Simulation summary

According to BEEF-vdW, Ag2GeS3 (Cc) (remark: doubtful: it includes the strain energy of another functional's geometry) has a formation enthalpy of -0.26 eV atom⁻¹. In experiments on Ag2GeS3 (Cmc21), the formation enthalpy is -198 kJ/mol (298 K, EMF).
According to hybrid DFT (HSE06), Ga2BP3 (Cm) (remark: doubtful: it includes the strain energy of another functional's geometry) has a formation enthalpy of -0.32 eV atom⁻¹.
At the DFT (LDA) level, tetragonal RuIr (I4_1/amd) (remark: doubtful: it includes the strain energy of another functional's geometry) shows a formation enthalpy of 0.00 eV atom⁻¹.
At the r2SCAN+D4+SOC level, tetragonal BeAg2I4 (I-42m) (remark: doubtful: it includes the strain energy of another functional's geometry) shows a formation enthalpy of -0.62 eV atom⁻¹.
At the hybrid DFT (HSE06) level, BeZn2CdSeTe3 (Cm) shows a formation enthalpy of -0.59 eV atom⁻¹.
According to TM, orthorhombic Sr4MoWO8 (Cmmm) has a formation enthalpy of -2.58 eV atom⁻¹.
At the DFT (r2SCAN) level, TaMoN2 (P-6m2) shows a formation enthalpy of -0.77 eV atom⁻¹.
At the DFT (LDA) level, tetragonal CaY2Ru (P4/mmm) (remark: doubtful: it includes the strain energy of another functional's geometry) shows a formation enthalpy of -0.16 eV atom⁻¹.
According to DFT (r2SCAN), monoclinic Al3GaPSb3 (Pm) has a formation enthalpy of -0.28 eV atom⁻¹.
At the mBEEF level, hexagonal CdSnS2 (P6_3mc) (remark: doubtful: it includes the strain energy of another functional's geometry) shows a formation enthalpy of -0.46 eV atom⁻¹.
At the DFT (PBEsol) level, Pd2AgSb (Fm-3m) shows a formation enthalpy of -0.31 eV atom⁻¹.
At the r2SCAN-L level, Sc4C3 (I-43d) (remark: doubtful: it includes the strain energy of another functional's geometry) shows a formation enthalpy of -0.66 eV atom⁻¹.
At the MACE-MPA-0 (machine-learned potential) level, orthorhombic K2Hf2BrCl5 (Amm2) shows a formation enthalpy of -1.54 eV atom⁻¹.
At the GAM level, triclinic Ge2ZnO2BrCl (P-1) (remark: doubtful: it includes the strain energy of another functional's geometry) shows a formation enthalpy of -0.98 eV atom⁻¹.
According to DFT (PBEsol), monoclinic Na2Sb2Se3S (Pm) has a formation enthalpy of -0.64 eV atom⁻¹.
According to PET-OMat-S (machine-learned potential), monoclinic La2CoAg (P2_1/m) (remark: doubtful: it relaxed to a cell whose proportions differ from the given one's by over 8%) has a formation enthalpy of -0.19 eV atom⁻¹.
According to DFT (PBEsol), hexagonal Pd3C (P6_322) has a formation enthalpy of 0.14 eV atom⁻¹.
According to PET-MAD-S 1.6 (machine-learned potential), triclinic Sr4Ca6Pd3Ir (P1) has a formation enthalpy of -0.40 eV atom⁻¹.
At the hybrid DFT (HSE06) level, tetragonal Sr4Cu4SOSe2F4 (I4mm) shows a formation enthalpy of -2.19 eV atom⁻¹.
According to PET-OMat-S (machine-learned potential), CoPd2Ni (R3m) has a formation enthalpy of 0.07 eV atom⁻¹.
According to DFT (r2SCAN), Pd2TeSe6 (P-31m) has a formation enthalpy of -0.17 eV atom⁻¹.
According to WC, orthorhombic BaSrFe2Rh2P4 (C222) (remark: doubtful: it includes the strain energy of another functional's geometry) has a formation enthalpy of -0.93 eV atom⁻¹.
At the HSE06+D3(BJ) level, monoclinic ZrSn2SSe5 (Cm) shows a formation enthalpy of -0.80 eV atom⁻¹.
At the DFT (LDA) level, tetragonal CsSrBi (P4/nmm) (remark: doubtful: it includes the strain energy of another functional's geometry) shows a formation enthalpy of -0.76 eV atom⁻¹.
According to DFT (r2SCAN), trigonal V2Nb2C3Si (P3m1) has a formation enthalpy of -0.59 eV atom⁻¹.
According to r2SCAN+rVV10, c-In2O3 has a formation enthalpy of -1.91 eV atom⁻¹. In the lab, it shows a formation enthalpy of -925.8 kJ/mol (298 K, Kubaschewski thermochemical tables).
At the DFT (PBEsol) level, TaMnRuGa (F-43m) shows a formation enthalpy of -0.34 eV atom⁻¹.
At the hybrid DFT (HSE06) level, rhombohedral Mg4RhAu2Ag (R-3m) (remark: doubtful: it includes the strain energy of another functional's geometry) shows a formation enthalpy of -0.52 eV atom⁻¹.
According to DFT (r2SCAN), tetragonal CaRuRhC2 (I-4m2) has a formation enthalpy of 0.02 eV atom⁻¹.
According to SevenNet-l3i5 (machine-learned potential), tetragonal Zn4Cd2SnO8 (I4/mmm) has a formation enthalpy of -1.20 eV atom⁻¹.
At the PET-MAD-S 1.6 (machine-learned potential) level, chalcopyrite-type ZnSnSb2 shows a formation enthalpy of -0.12 eV atom⁻¹.
At the r2SCAN+SOC level, tetragonal AgCu5 (P4/mmm) (remark: doubtful: it includes the strain energy of another functional's geometry) shows a formation enthalpy of 0.06 eV atom⁻¹.